Computed values

At the MEAM (force field) level, rock-salt niobium monocarbide (-2.4% biaxial strain in the (001) plane, other dimensions held) (remark: without LO-TO splitting) shows a highest optical phonon frequency at Γ of 556 1/cm. Experiment gives unstrained NbC (Fm-3m) a zone-centre TO phonon of 17 THz (zone-centre optical mode, TO and LO not distinguished). At the rSCAN level, NbV in Pm$\bar{3}$m (remark: doubtful; without LO-TO splitting) shows a highest optical phonon frequency at Γ of 250 1/cm. According to PET-OMat-S (machine-learned potential), FePtPd2Ni4 in P4mm (remark: without LO-TO splitting) has a highest optical phonon frequency at Γ of 256 1/cm. According to SevenNet-l3i5 (machine-learned potential), PbSSeSn in R3m (remark: without LO-TO splitting) has a highest optical phonon frequency at Γ of 188 1/cm. At the PBE level, ordered Ba$_{0.5}$Sr$_{0.5}$TiO$_{3}$ in P4/mmm (+1.5% uniaxial strain along [001]) (remark: without LO-TO splitting) shows a highest optical phonon frequency at Γ of 646 1/cm. According to MACE-MPA-0 (machine-learned potential), ordered CaZr$_{0.5}$Ti$_{0.5}$O$_{3}$ in Amm2 (remark: without LO-TO splitting) has a highest optical phonon frequency at Γ of 787 1/cm. According to PET-OMAD-S (machine-learned potential), K4AgAlSn2 in C2/m (remark: without LO-TO splitting) has a highest optical phonon frequency at Γ of 364 1/cm. According to MACE-MPA-0 (machine-learned potential), GeIn$_{2}$O$_{7}$Sn in Cm (remark: without LO-TO splitting) has a highest optical phonon frequency at Γ of 844 1/cm. According to PBEsol, a sheet of copper monoselenide (CuSe) (remark: without LO-TO splitting) has a highest optical phonon frequency at Γ of 237 1/cm. According to SevenNet-0 (machine-learned potential), Co$_{2}$O$_{6}$PbZr in P4/mmm (remark: without LO-TO splitting) has a highest optical phonon frequency at Γ of 636 1/cm. At the LDA level, ZrSi in Cmmm (on the lattice of TiSi) (remark: without LO-TO splitting) shows a highest optical phonon frequency at Γ of 451 1/cm. According to MACE-MPA-0 (machine-learned potential), aluminium niobate (AlNbO$_{4}$) in Pnc2 (-2.25% biaxial strain in the (100) plane, other dimensions held) (remark: without LO-TO splitting) has a highest optical phonon frequency at Γ of 880 1/cm. According to PET-OMat-S (machine-learned potential), PtSiV in P$\bar{6}$2m (remark: not the ground state; without LO-TO splitting) has a highest optical phonon frequency at Γ of 411 1/cm. According to MACE-MPA-0 (machine-learned potential), Al$_{2}$GaN$_{4}$Y in P3m1 (remark: without LO-TO splitting) has a highest optical phonon frequency at Γ of 732 1/cm. According to PBE, zinc-blende Si$_{0.5}$Ge$_{0.5}$ in F$\bar{4}$3m (remark: without LO-TO splitting) has a highest optical phonon frequency at Γ of 398 1/cm. In experiments on Si0.5Ge0.5 (diamond-type random alloy, Fd-3m), the highest zone-centre phonon is 490 cm⁻¹ (film, 300 K, Raman scattering). According to PBE, AgCaLaO$_{6}$Te in F$\bar{4}$3m (remark: without LO-TO splitting) has a highest optical phonon frequency at Γ of 653 1/cm.